Simulation summary

Cr3ZrCN3 (P3m1); GGA-PBEsol; density of states within about 0.2 eV of the Fermi energy: 0.699 states/eV per atom; spin polarization near EF: -8.47 %; maximum atom-resolved spin moment: 0.139 Bohr magnetons
W6AlSiC4 (P-6m2); PET-OMat-S (machine-learned potential); bulk modulus B0: 251 GPa
FeB-type TiSi (Pnma), uniaxial [100] strain of -3.6%; DFT-LDA; density of states within about 0.2 eV of the Fermi energy: 0.295 states/eV per atom; strain energy: 11.42 meV per atom; stress along the uniaxial loading direction (positive for tension): -6.929 GPa
CsCl-type CdLa; GGA-PBEsol; V/N: 28.8 Å³/atom [observed: volume = 29.66 Å³/atom (diffraction)]
LiInS2 (Pmmm); GGA-PBE; calculated band-gap energy: 0.35 eV [observed: LiInS2 (orthorhombic wurtzite-type (beta-NaFeO2 type), Pna21): band gap = 3.57 eV (single crystal, 300 K, optical absorption edge)]
3C-SiC; DFT-LDA; energy per atom referenced to the P3m1 structure: -806.9 meV per atom
ThIr2Si2 (P4/nmm), +3% biaxial strain in the (001) plane; r²SCAN (remark: without LO-TO splitting); highest Γ-point phonon frequency: 426 cm-1
Ga3P2As (I-4m2), at the lattice parameters of In3P2As; GGA-PBEsol (remark: doubtful); G_VRH: 32.48 GPa; Young's modulus E in the Hill approximation: 64.29 GPa; elastic modulus C11: 66.54 GPa; elastic modulus C12: -5.47 GPa; elastic modulus C13: 1.81 GPa; elastic modulus C33: 59.61 GPa
SnPbSSe (R3m); DFT-LDA; G_VRH: 36.14 GPa; Young's modulus E in the Hill approximation: 90.65 GPa; elastic modulus C11: 107.4 GPa; elastic modulus C12: 30.78 GPa; elastic modulus C13: 46.69 GPa; elastic modulus C33: 89.78 GPa
SrNi2As2 (P4/nmm); GGA-PBEsol; density of states within about 0.2 eV of the Fermi energy: 0.643 states/eV per atom
Si2CO6 (C2), at 8 GPa; GW (G0W0@PBE); calculated band-gap energy: 9.80 eV
beta-NiZn (Pm-3m); PW91; density of states within about 0.2 eV of the Fermi energy: 0.578 states/eV per atom; average electron speed at the Fermi level: 4.843 10⁵ m/s
Ti2CO (P-6m2); SevenNet-0 (machine-learned potential); V/N: 10.1 Å³/atom
TiAl3O6 (R3); GGA-PBEsol; N(EF): 0.531 states/eV per atom; spin polarization near EF: 100 %; maximum atom-resolved spin moment: 0.664 Bohr magnetons
GeSi11 (Pmm2), [010] axis strained by +3%, remaining dimensions unchanged; Tersoff (force field); softest optical mode frequency at q = 0 (negative if unstable): 99.14 cm-1
SiO2 (C2); WC; calculated direct gap Eg,dir: 6.236 eV [observed: SiO2 (P42/mnm): optical gap = 8.75 eV (single crystal, 290 K, optical absorption threshold)]
Mn2CuAl (Pmmm); GGA-PBEsol; unit-cell edge length a: 2.679 Å; lattice parameter b: 3.547 Å; lattice parameter c: 5.215 Å; D_calc: 6.715 g cm⁻³; average nearest-neighbor distance: 2.565 Å; d_min(Cu–first shell): 2.563 Å
YGaAl2N4 (Pm); DFT-LDA; calculated direct gap Eg,dir: 2.721 eV
Ba3SnTi2O9 (Cmmm); GGA-PBE (remark: doubtful); hole effective mass (harmonic mean over directions): 1.207 mₑ
InGa3Al2Sb6 (Cm); GGA-PBEsol; heat of formation: -0.10 eV/atom
CdZn3S2Te2 (P-4m2); DFT-LDA; effective mass of electrons: 0.07 mₑ
ordered Sn0.25Si0.75O2 (C2/m); PET-MAD-S 1.6 (machine-learned potential); V/N: 8.8 Å³/atom
B2 CoFe; GGA-PBEsol (remark: without LO-TO splitting); highest Γ-point phonon frequency: 258 cm-1
HgZn3S3Te (Cm), uniaxial [001] strain of -1.5%; HSE06+D3(BJ)-ATM (remark: doubtful: it includes the strain energy of another functional's geometry); strain energy: 0.136 meV per atom